Compound; Space group; System; Method; Remark; Heat of formation [eV per atom]; expt.
monteponite (cadmium oxide); -; -; PBEsol; -; -1.06; formation enthalpy -258.4 kJ/mol (cubic, 298 K)
L12 Cu3Au; Pm-3m; -; PW91; -; -0.02; formation enthalpy -29 kJ/mol (320 K)
VW3S7Se; P3m1; -; LDA; doubtful: it includes the strain energy of another functional's geometry; -0.99; -
ZnHgSSe; Pmm2; -; PBEsol; -; -0.45; -
Mo2W2TaC5; P-6m2; P-6m2 ordering, 13% unlike pairs; revPBE; doubtful: it includes the strain energy of another functional's geometry; -0.20; -
HfTaNb2N4; C2/m; -; PBE; -; -1.18; -
In4PAs3; Pc; -; r2SCAN; doubtful: it includes the strain energy of another functional's geometry; -0.37; -
SrPbRu2O6; I-42m; -; RPBE; doubtful: it includes the strain energy of another functional's geometry; -1.22; -
Al2SbCl; P-6m2; -; PBE; doubtful: it includes the strain energy of another functional's geometry; -0.06; -
AuLiSb; P4_222; -; rev-vdW-DF2; -; -0.15; -
Hf2Si2CGe3; Amm2; -; PBE; -; 0.23; -
hexagonal Ni2In; P63/mmc; -; LDA; -; -0.04; -
PbSnPAs; R3m; -; PBE+D3(BJ); -; 0.09; -
Ge3Si3N8; C2; -; PBEsol; -; -0.66; -
HfNiO3; R3c; -; r2SCAN; -; -2.78; -
Bi3As3Te4Se2; P3m1; -; optB88-vdW; doubtful: it includes the strain energy of another functional's geometry; -0.07; -